{"formula": "CdZn3S4", "sg": "P-43m", "case": "Hg substituting for Zn, 1 in 12", "xc": "PBE0@PBE", "computed width of the largest electronic gap close to E_F [eV]": 3.193, "computed occupied-unoccupied gap [eV]": 3.193, "experimental value": "Cd0.25Zn0.75S (alloy, P63mc): band gap = 3.2 eV (film, optical absorption)"}
{"formula": "spinel ZnGa2O4", "case": "neutral O self-interstitial, 28-atom cell", "xc": "HSE06@PBE", "computed width of the largest electronic gap close to E_F [eV]": 3.048, "computed occupied-unoccupied gap [eV]": 3.048}
{"formula": "Zn2SeTe", "sg": "P3m1, No. 156", "case": "I substitutional on Se (site 2 of 3), 1 in 9", "xc": "WC", "computed width of the largest electronic gap close to E_F [eV]": 0.248, "computed occupied-unoccupied gap [eV]": 0.000, "experimental value": "undoped ZnSe0.5Te0.5 (alloy, F-43m): band gap = 2.12 eV"}
{"formula": "HfSiC2", "sg": "P3m1, No. 156", "case": "P substitutional on C (next to 1 Hf and 3 Si), 8.33% P", "xc": "PBEsol", "computed width of the largest electronic gap close to E_F [eV]": 0.992, "computed occupied-unoccupied gap [eV]": 0.000}
{"formula": "ZnO", "sg": "F-43m", "xc": "PBE", "computed width of the largest electronic gap close to E_F [eV]": 0.616, "computed occupied-unoccupied gap [eV]": 0.616, "experimental value": "band gap = 3.27 eV (zinc blende)"}
{"formula": "RbLuO2", "sg": "R-3m, No. 166", "case": "Hf substitutional on Lu, 25% Hf", "xc": "PBEsol", "computed width of the largest electronic gap close to E_F [eV]": 3.348, "computed occupied-unoccupied gap [eV]": 0.000}
{"formula": "Pb2ZrTiO6", "sg": "Pm, No. 6", "case": "neutral O vacancy (next to 1 Zr), 30-atom cell", "xc": "PBE", "computed width of the largest electronic gap close to E_F [eV]": 1.640, "computed occupied-unoccupied gap [eV]": 0.535}
{"formula": "MgLu2S4", "sg": "I41/amd, No. 141", "case": "Cd substitutional on Mg, 1 in 4", "xc": "PBE0", "computed width of the largest electronic gap close to E_F [eV]": 3.431, "computed occupied-unoccupied gap [eV]": 3.431}
{"formula": "WSeTe", "case": "neutral antisite Se on the Te sublattice in a sheet, under +1.2% of biaxial strain in its plane, 36-atom cell", "xc": "PBEsol", "computed width of the largest electronic gap close to E_F [eV]": 1.317, "computed occupied-unoccupied gap [eV]": 1.317}
{"formula": "BN", "sg": "P-6m2, No. 187", "case": "neutral N self-interstitial, 36-atom cell", "xc": "PBE", "computed width of the largest electronic gap close to E_F [eV]": 3.801, "computed occupied-unoccupied gap [eV]": 0.000, "experimental value": "undoped BN (P-6m2): optical gap = 6.04 eV (deep-UV cryogenic micro-photoluminescence of the exciton)"}
{"formula": "CdHgZnS3", "sg": "Cm, No. 8", "case": "Se substitutional on S (next to 3 Cd and 1 Hg), 1 in 18", "xc": "HSEsol", "computed width of the largest electronic gap close to E_F [eV]": 1.544, "computed occupied-unoccupied gap [eV]": 1.544}
{"formula": "TiSiC2", "sg": "P3m1, No. 156", "case": "N substitutional on C (site 2 of 6), 1 in 24", "xc": "r²SCAN+D3(BJ)-ATM", "computed width of the largest electronic gap close to E_F [eV]": 1.137, "computed occupied-unoccupied gap [eV]": 0.000}